Computed values

monoclinic InAl<sub>2</sub>PSb<sub>2</sub> (space group #8) | r²SCAN | average distance from the P site to its 3 nearest neighbors 2.432 angstrom
Nb3SbC (space group Cmcm) | GGA-PBEsol | formation energy -0.47 eV/atom
tetragonal MnGa<sub>2</sub> (space group #123) | GGA-PBEsol | net spin moment 0.42 μB/atom
wurtzite zinc selenide, -2.25% uniaxial strain parallel to [1-100] | HISS | CBM effective mass 0.15 mₑ [experiment: unstrained ZnSe (phase not stated): electron mass = 0.17 m_e (300 K, zincblende and wurtzite not distinguished)]
monoclinic Hg<sub>3</sub>Pb<sub>2</sub>S<sub>2</sub>Te<sub>3</sub> (space group #8) | BEEF-vdW | theoretical smallest direct gap 0.700 eV
L12 PtCo<sub>3</sub> | r²SCAN | density of states within about 0.2 eV of the Fermi energy 0.756 states/eV per atom | degree of spin polarisation around E<sub>F</sub> -64.73 % | largest single-site spin moment (m<sub>max</sub>) 2.070 μB
trigonal CaLaPd<sub>2</sub>As<sub>2</sub> (space group #164), (0001) biaxial strain, ε<sub>∥</sub> = -2.25%, ε<sub>⊥</sub> = 0 | SevenNet-l3i5 (machine-learned potential) | strain energy per atom 16.89 meV atom⁻¹ | average in-plane stress (σ<sub>xx</sub> + σ<sub>yy</sub>)/2 (tensile > 0) -5.725 GPa
orthorhombic ordered Ga<sub>0.5</sub>Al<sub>0.5</sub>P<sub>0.5</sub>As<sub>0.5</sub> (space group #25), at 1.5 GPa | GGA-PBEsol | lattice constant a 3.908 angstrom | lattice parameter b 3.911 angstrom | cell parameter along the c axis 5.526 angstrom | crystal density 3.983 g/cm³ | avg. NN distance r<sub>NN</sub> 2.379 angstrom | d<sub>min</sub>(Ga–first shell) 2.365 angstrom
trigonal InGa<sub>2</sub>Al<sub>3</sub>N<sub>6</sub> (space group #156) | SOGGA11-X | theoretical smallest direct gap 4.564 eV
hexagonal WNiP (space group #189) | mBEEF | density of states within about 0.2 eV of the Fermi energy 0.682 states/eV per atom
rhombohedral cadmium metasilicate (space group #148) | QSGW | theoretical energy band gap 5.46 eV [experiment: CdSiO3 (P21/c): band gap = 5.1 eV (powder, 10 K, synchrotron UV-VUV luminescence excitation edge)]
rhombohedral barium germanate (space group #166), fixed BaSiO<sub>3</sub> cell | GGA-PBEsol | modulus of rigidity (Hill average) 96.48 GPa | E<sub>VRH</sub> 248.9 GPa | second-order elastic constant C<sub>11</sub> 320.0 GPa | second-order elastic constant C<sub>12</sub> 123.0 GPa | second-order elastic constant C<sub>13</sub> 115.3 GPa